Simulation summary

Q: What does r²SCAN+rVV10 give for 1T-titanium diselenide (0001)?
A: The electron work function is 5.5 eV.

Task: estimate the r2SCAN result for Sr2Nb7O10 (space group I4/mmm).
Answer: formation energy from the elements -2.5 eV per atom

Q: What does an estimate of Ce³⁺'s light (PBEsol ΔSCF and a learned potential's force constants, scaled to measurement) give for LiBaAl3N4 (space group P42/m)?
A: The estimated Ce³⁺ 5d→4f emission energy is 2.20 eV.

Task: estimate the a calculation of effective masses (r²SCAN on HSE06's structure, without spin-orbit coupling) result for ordered LiGa0.8Al2.2O2N2 (space group Pmc2_1, No. 26).
Answer: DOS effective mass of electrons mde 0.37 mₑ, density of states effective mass of holes mdh 2.74 mₑ, direction-averaged hole mass 1.42 mₑ, minimum energy separation to the next conduction band for states near the CBM 0.77 eV, electron effective mass in the lightest direction 0.35 mₑ and electron effective mass in the heaviest direction 0.40 mₑ

Q: What does r2SCAN give for the (001) surface of Y6Al3O (space group Cmc21)?
A: The r²SCAN adsorption energy of F is -3.59 eV.

Q: What does r2SCAN give for Sc3Ti3C4 (space group Cm, No. 8)?
A: The volume per atom is 14 Å³ per atom.

Task: estimate the r2SCAN result for Sc2CuSi2 (100) (space group P4/mbm, No. 127).
Answer: surface formation energy 1.6 J/m^2

Task: estimate the PBEsol result for Rh3In2P (space group P4_132, No. 213).
Answer: formation energy from the elements -0.5 eV per atom

Task: estimate the r²SCAN+rVV10 result for Ba2SrBeO4 (101) (space group C2/c, No. 15) (remark: about 1.2 eV less on a face of like energy).
Answer: VBM depth below vacuum (semi-local functional) 3.51 eV and electron affinity (semilocal DFT) 0.22 eV

Task: estimate the r2SCAN result for orthorhombic cesium molybdate (101).
Answer: surface formation energy 0.2 J/m^2

Task: estimate the r2SCAN result for Y2Co2BeSi (space group C2/m).
Answer: mass per unit volume 5.89 g/cc, energy relative to competing phases 177 meV per atom, atomization energy per atom 4.64 eV per atom and N(EF) 0.54 per eV per atom

Task: estimate the r2SCAN result for BaSnAs2 (space group I-42d, No. 122).
Answer: total magnetic moment per atom 0.0 μB/atom

Task: estimate the r2SCAN result for the (001) surface of CaIr2C (space group P4/mmm).
Answer: electron work function 1.5 eV

Task: estimate the r2SCAN result for Lu2Ru (001) (space group I4/mmm, No. 139).
Answer: surface formation energy 0.8 J/m^2

Task: estimate the r²SCAN+U result for Li2Mg3Ni2AlO8 (space group P-1, No. 2).
Answer: formation energy from the elements -2.4 eV per atom

Task: estimate the r²SCAN+rVV10 result for CsRb2CaH5 (110) (space group Immm, No. 71).
Answer: surface formation energy 0.3 J/m^2

Q: What does r²SCAN+rVV10 give for 2H-niobium disulfide (space group P6_3/mmc, No. 194) (no spin)?
A: The formation energy from the elements is -1.2 eV per atom.
Measurements on NbS2 (phase not stated) find a formation enthalpy of -356 kJ/mol (298.15 K).

Task: estimate the r²SCAN+rVV10 result for MgInPSe (space group Pmn2_1, No. 31).
Answer: volume per atom 26 Å³ per atom

Q: What does r2SCAN give for Mo3Te4 (space group R-3)?
A: The compression modulus is 36 GPa.

Q: What does r²SCAN, against HSE06's band edges give for vanadium substituting for Al in monoclinic GaAlO3 (space group C2/m, No. 12)?
A: The depth of the donor charge transition level from the CBM is 2.54 eV, the distance of the deepest charge transition level from the closer band edge is 2.54 eV and the acceptor ionization energy ΔEA from the valence band edge is 4.75 eV.

Task: estimate the r2SCAN result for SrBS2 (space group C2/m).
Answer: volume per atom 23 Å³ per atom

Q: What does r²SCAN+rVV10 give for copper(I) tetrafluoroborate (CuBF4) (space group Pbca, No. 61)?
A: The mass per unit volume is 3.72 g/cc, the energy relative to competing phases is 85 meV per atom and the atomization energy per atom is 4.74 eV per atom.

Q: What does PBEsol give for Hf4TlC3Bi (space group P2_1/m, No. 11)?
A: The formation energy from the elements is -0.7 eV per atom.

Task: estimate the r2SCAN result for MnRuIrSn (space group P4_2/mmc, No. 131).
Answer: site magnetic moment (max.) 3.91 μB, magnetization 0.00 T, absolute value of the spin polarization at EF 0.00 % and E(lowest non-FM order) − E(FM) -6 meV per magnetic atom

Task: estimate the r2SCAN result for Ir7Zn4Ge6 (space group Im-3m, No. 229).
Answer: mass per unit volume 13.14 g/cc, energy relative to competing phases 145 meV per atom, atomization energy per atom 4.84 eV per atom and N(EF) 0.44 per eV per atom

Task: estimate the r²SCAN+U+rVV10 result for B-vanadium pentoxide.
Answer: formation energy from the elements -2.2 eV per atom
Measurements on V2O5 (orthorhombic, Pmmn) find a formation enthalpy of -1551 kJ/mol, or -2.296 eV/atom (298 K).

Q: What does r2SCAN give for the (01-13) surface of TmAl2Ge2 (space group P-3m1)?
A: The electron work function is 4.1 eV.

Q: What does HSE06 give for lanthanum stannate pyrochlore?
A: The total magnetic moment per atom is 0.0 μB/atom.

Task: estimate the r2SCAN result for La5Y3O12 (111) (space group I2_12_12_1, No. 24).
Answer: surface formation energy 0.8 J/m^2

Task: estimate the G0W0 with spin-orbit coupling result for Ca4GeI4 (space group C2/m, No. 12).
Answer: computed energy band gap 1.7 eV

Task: estimate the r²SCAN+rVV10 result for K7Sc15S18 (space group P31m, No. 157) (remark: the magnetic order is undecided).
Answer: site magnetic moment (max.) 0.12 μB, magnetization 0.00 T and absolute value of the spin polarization at EF 2 %

Q: What does learned potential, on a structure that it relaxed and DFT didn't give for Ir3AuSn4 (010) (space group Pmn2_1, No. 31) (slab: large)?
A: The H adsorption energy from a machine-learned potential (geometry optimized with that potential, not DFT) is -0.24 eV, the S adsorption energy from a machine-learned potential (geometry optimized with that potential, not DFT) is -0.21 eV and the ΔΔE_ads(H − S) with both relaxation and energies from a machine-learning interatomic potential and no DFT relaxation is -0.03 eV.